First-principles data

[HSE06] rhombohedral FeCdC2O6 (R-3), spins ferromagnetic: highest spin magnetic moment among all atomic sites = 3.711 μB
[PBEsol] orthorhombic MoBa3N3 (Cmcm): average DOS within approximately ±0.4 eV of the Fermi level = 0.400 states/eV per atom
[TASK] rhombohedral Ga4Pd2Sc (R-3m): average DOS within approximately ±0.2 eV of the Fermi level = 0.296 states/eV per atom
[WC] cubic CoRhMnSi (F-43m), -3% biaxial strain in the (001) plane: net spin moment = 1.18 μB per atom
[r2SCAN] monoclinic gallium antimonate (GaSbO4) (C2/m), +0.75% shear strain between [010] and [001]: nearest-neighbor distance averaged over all atoms = 1.903 Å, shortest bond length from Ga to its first coordination sphere = 1.819 Å, maximum distance from Ga to its first-shell neighbors = 2.228 Å
[r2SCAN] monoclinic NiPd3Mn2 (C2/m), -2.4% uniaxial strain along [010], other dimensions held: average DOS within approximately ±0.2 eV of the Fermi level = 0.549 states/eV per atom, spin polarisation near the Fermi level = -50.14 %, highest spin magnetic moment among all atomic sites = 4.052 μB
[LAK] Ba2BiSbO6 (C2/m): heat of formation = -2.34 eV per atom
[r2SCAN] AgCrTe2 (Cm) (remark: not the ground state): lattice constant a = 7.013 Å, unit-cell edge length b = 4.081 Å, c lattice constant = 7.702 Å, ρ = 6.572 g/cm^3, nearest-neighbor distance averaged over all atoms = 2.732 Å, conventional unit-cell parameter β = 107.9 degrees
[PBEsol] Ag2HfWO6 (R3) (remark: doubtful: two programs disagree under PBEsol): median of the optical transition energies = 5.523 eV
[r2SCAN] tetragonal ordered In0.4Ga0.2Al0.4Sb (I-4m2): electron effective mass = 0.06 m_0
[HSE06] NpSi3 (P4/mmm), +2.4% biaxial strain in the (001) plane: net spin moment = 0.00 μB per atom
[r2SCAN] monoclinic CuSr2P2O8 (C2/m): highest spin magnetic moment among all atomic sites = 0.673 μB, median of the optical transition energies = 11.67 eV
[rev-vdW-DF2] tetragonal Bi3Se3O2 (I4/mmm) (remark: doubtful: the gap is so narrow that the bands may be inverted): electron effective mass = 0.19 m_0
[GW (G₀W₀@PBE)] rhombohedral Sc6TeO12 (R-3), at 8 GPa: computed band gap = 6.06 eV
[MGGAC] Pd2CuGa (P4/mmm), +0.8% biaxial strain in the (001) plane: average DOS within approximately ±0.2 eV of the Fermi level = 0.194 states/eV per atom, ⟨v_F⟩ = 6.429 10⁵ m/s
[r2SCAN] MnFe2PtCo2 (P4mm) (remark: doubtful: it relaxed to a cell whose proportions differ from the given one's by over 8%): net spin moment = 0.00 μB per atom
[EAM (force field)] tetragonal CuCo2 (I4/mcm) (remark: without LO-TO splitting): highest Γ-point phonon frequency = 392 cm-1
[r²SCAN+D3(BJ)] Bi2Se3 (C2/m): atomic volume = 28.8 Å3/atom [observed: Bi2Se3 (R-3m): volume 28.38 Å³/atom (diffraction)]
[PET-OMat-S (machine-learned potential)] tetragonal Zn2Fe2LaC (P4/mmm) (remark: doubtful: the cell is unstable against strain in DFT): Hill-averaged shear modulus G_H = 77.27 GPa, Young's modulus (Voigt–Reuss–Hill average) = 188.2 GPa, C11 = 238.4 GPa, C12 = 61.34 GPa, C13 = 63.70 GPa, C33 = 161.9 GPa
[r²SCAN+D3(BJ)] rhombohedral SbGaSeTe2 (R3m), at 4 GPa: atomic volume = 25.6 Å3/atom
[r²SCAN+D3(BJ)] P2Se3S (Cm): atomic volume = 23.0 Å3/atom
[HSE06] orthorhombic Ba4AsI5 (Immm): computed band gap = 2.12 eV
[PBE0] rhombohedral ordered InAs0.875Sb0.125 (R3), +3% uniaxial strain along [11-20]: computed min. direct gap = 0.810 eV
[PET-OMAD-S (machine-learned potential)] monoclinic CuYS2 (C2/m): heat of formation = -1.45 eV per atom